Computed values

Calculations on SnZr2SrBa2O9 in P3m1 (at p = 4 GPa) with rigid-ion Morse (force field) yield a volume of 14 Å³ per atom.
With DFT (r2SCAN), we obtain for CdBa2GeO5 in Pmm2 (at p = 6 GPa) a density of states within about 0.2 eV of the Fermi level of 0.150 states/eV per atom.
Calculations on ordered Mg0.5Zn0.5SnO3 in R3 with DFT (PBEsol) yield a calculated smallest direct gap of 2.035 eV.
With LAK, we obtain for BiGaCu6 in P-6m2 (+1% biaxial strain parallel to (0001)) a density of states within about 0.2 eV of the Fermi level of 0.287 states/eV per atom.
With PBE+D3(BJ), we obtain for ordered NbSTe0.5Se0.5 in R3m (+1.5% biaxial strain parallel to (0001)) a density of states within about 0.4 eV of the Fermi level of 0.738 states/eV per atom and a mean in-plane stress, positive in tension of 3.047 GPa.
With PBE+D3(BJ), we obtain for Ta2PdS2Se4 in C2/m (+2% biaxial strain parallel to (010)) a longest distance from Ta to its first shell of neighbours of 2.765 Å and a strain normal to the (010) plane of -0.490 %.
Calculations on Ag5Sr in P6/mmm with DFT (PBEsol) yield a density of states at the Fermi level of 0.426 states/eV per atom.
With DFT-LDA, we obtain for B32 AlLi (+0.75% biaxial strain parallel to (001)) a density of states within about 0.2 eV of the Fermi level of 0.182 states/eV per atom and a mean Fermi velocity of 5.441 10⁵ m/s.
With DFT (PBE), we obtain for Cu12As4S13 tennantite (-1% biaxial strain parallel to (001)) a density of states within about 0.4 eV of the Fermi level of 0.334 states/eV per atom.
Calculations on GaMo3 in Cmmm with DFT (PBEsol) yield a volume of 15 Å³ per atom. Measurements on GaMo3 (Pm-3n) find a volume of 15.06 Å³/atom (65 K, diffraction).
With DFT (PBEsol), we obtain for 2H-Si0.5Ge0.5 (+2.4% uniaxial strain parallel to [11-20]) (remark: without LO-TO splitting) a top optical phonon of 399 cm⁻¹. When Si0.5Ge0.5 (diamond-type random alloy, Fd-3m) is measured, the highest zone-centre phonon is 490 cm⁻¹ (film, 300 K, Raman scattering).
With vdW-DF-cx, we obtain for NbTiN2 in C2/m (-1.5% uniaxial strain parallel to [010]) a density of states within about 0.2 eV of the Fermi level of 0.427 states/eV per atom.